Calculated properties

Within LDA, Ba₂CuO₆W (No. 225) (under +3.6% shear between [110] and [001]) is found to have a computed E_gap of 0.00 eV.
Ba₃MgO₆V (No. 15) was studied in PBE+U, where its magnetic moment equals 0.00 μ_B/atom.
Within PBEsol, Ni2BiBr (P-4m2) is found to have a heat of formation of 0.22 eV per atom.
A two-dimensional structure of antimony oxybromide (fixed VOBr cell) was studied in PBE, where its ionisation energy equals 6.14 eV.
Ga2BAs3 (P3m1) (-1% biaxial strain in the (0001) plane) was studied in PBEsol (remark: doubtful: the gap is so narrow that the bands may be crossed or inverted), where its computed smallest direct gap equals 0.125 eV.
Mo₂N₃W (No. 164) was studied in r2SCAN, where its DOS within ~0.4 eV of EF equals 0.448 states/eV per atom and its energy relative to the ordered P6̄m2 structure equals -2.525 meV per atom.
Experiment gives InSe (R3m) a C33 of 36 GPa. Within SevenNet-0+D3(BJ) (machine-learned potential), gamma-indium monoselenide is found to have a Voigt–Reuss–Hill shear modulus of 7.16 GPa, a modulus of elasticity (Hill average) of 19.52 GPa, a C11 of 58.67 GPa, a C12 of 31.17 GPa, a C13 of 11.93 GPa and a C33 of 21.95 GPa.
Experimentally, Mn2P2O7 (C2/m) has a = 6.62, b = 8.578, c = 4.538 Å (powder, 296 K, X-ray diffraction, on the paper's own axes). Experimentally, unstrained Mn2P2O7 (C2/m) has a density of 3.71 g/cm³. Within LDA, thortveitite-type Mn2P2O7 (C2/m) (+0.5% biaxial strain in the (100) plane) is found to have an a-axis lattice constant of 6.535 Å, a length of lattice vector b of 8.486 Å, a lattice constant c of 4.536 Å, a density ρ of 3.845 g/cc, a mean nearest-neighbour (NN) spacing of 1.638 Å and a shortest Mn–neighbor distance in the first coordination shell of 2.087 Å.
Within r2SCAN, CdMgSe₅Zn₃ (No. 160) is found to have an average volume per atom of 24.6 Å^3/atom.
Within WC, Na3Cl2Br (Immm) (remark: doubtful) is found to have a directional harmonic mean hole mass ⟨1/mh*⟩⁻¹ of 1.264 m₀.
When unstrained MoS4W (alloy, P63/mmc) is measured, the band gap is 1.4 eV (photoluminescence at ambient conditions). Within HSEsol, MoS₄W (No. 187) (biaxially strained by +2.25% in the (0001) plane, cell otherwise fixed) is found to have a computed E_gap of 1.06 eV.
In experiments on unstrained AsV3 (A15, Pm-3n), the band gap is 0 eV (a metal, no gap). Within r2SCAN, Cr3Si-type AsV₃ (ε_biax = +0.5% in the (110) plane) is found to have a computed E_gap of 0.00 eV.
Pb2SnTiO6 (Imm2) was studied in PBEsol+U (remark: doubtful), where its electron effective mass m* equals 0.47 m₀.
Within LDA, GeO₆Si₂ (No. 21) is found to have a computed E_gap of 4.49 eV.
HfO₈Zr₃ (No. 38) (ε_biax = -0.5% in the (010) plane) was studied in PBEsol, where its average volume per atom equals 11.0 Å^3/atom.
Within r2SCAN, K2Na3Cl5 (I4/mmm) is found to have a lowest zone-centre optic mode frequency (negative when imaginary) of 42.69 cm⁻¹, a one-third of the trace of the high-frequency dielectric tensor of 2.333, a directionally averaged long-wavelength refractive index of 1.528 and a signed birefringence (nε − nω) of -0.007.
As measured, unstrained Si (Fd-3m) has a volume of 20.02 Å³/atom (300 K, diffraction). silicon clathrate VIII (+2.4% [001] uniaxial strain) was studied in SevenNet-l3i5 (machine-learned potential), where its average volume per atom equals 22.8 Å^3/atom.
A two-dimensional structure of FeSbSe₄ was studied in PBE (remark: not the ground state), where its DOS within ~0.2 eV of EF equals 0.701 states/eV per atom, its spin polarization ratio near the Fermi energy equals -35.95 %, its mean in-plane stiffness (2D Young's modulus) equals 32.86 N/m and its maximum site-projected spin moment equals 1.748 μ_B.
Ge₂TiZr (No. 187) (P3m1 before relaxation) was studied in PBE, where its average volume per atom equals 19.1 Å^3/atom.
Within PBE, Ti4V2CN (P-3m1) is found to have a computed E_gap of 0.00 eV.
α-Ti (P63/mmc) (+2.25% uniaxial strain along [0001], other dimensions held) was studied in PET-OMAD-S (machine-learned potential) (remark: without LO-TO splitting), where its highest optical phonon frequency at Γ equals 197 cm⁻¹.
Co₂IrRh (No. 10) was studied in MACE-MPA-0 (machine-learned potential), where its lowest zone-centre optic mode frequency (negative when imaginary) equals -133.6 cm⁻¹.
Within PBE, Ta₂W (No. 164) (fixed WMo₂ cell) is found to have a DOS within ~0.2 eV of EF of 0.867 states/eV per atom.
Measurements on unstrained ZnF2 (P42/mnm) find a band gap of 7.0 eV. Within HSE06@PBE, rutile ZnF2 (P42/mnm) (+0.8% uniaxial strain along [100]) is found to have a computed smallest direct gap of 6.103 eV.
As measured, HfC (Fm-3m) has a formation enthalpy of -52.3 kcal/mol (298 K). NaCl-type hafnium carbide was studied in optB86b-vdW, where its heat of formation equals -1.08 eV per atom.
BeCdSSe (No. 156) was studied in PBE, where its heat of formation equals -0.62 eV per atom.
MoSi2-type Al₂Fe (No. 139) was studied in PBEsol, where its average volume per atom equals 12.5 Å^3/atom.
Within PBEsol, a sheet of MoSSe (+2% biaxial strain in its plane) (remark: without LO-TO splitting) is found to have a highest optical phonon frequency at Γ of 434 cm⁻¹.
Experiment gives HfSiO4 (amorphous) a static permittivity of 11. Within PBE, HfSiO4 (F-43m) is found to have a static k value of 3.9.
Within PET-OMat-S+D3(BJ) (machine-learned potential), GeO₈SiSn₂ (No. 47) (ε_biax = -1% in the (001) plane) is found to have a strain energy Es of 3.887 meV per atom and an average of the two in-plane principal stresses (tension taken as positive) of -5.985 GPa.
Within PBE, GeHf₅N₈ (No. 82) (ε_biax = -1.5% in the (001) plane) is found to have an average volume per atom of 14.8 Å^3/atom.
Within GFN1-xTB (tight binding), Se₈W₃Zr (No. 25) (+1% [001] uniaxial strain) is found to have an average volume per atom of 20.1 Å^3/atom.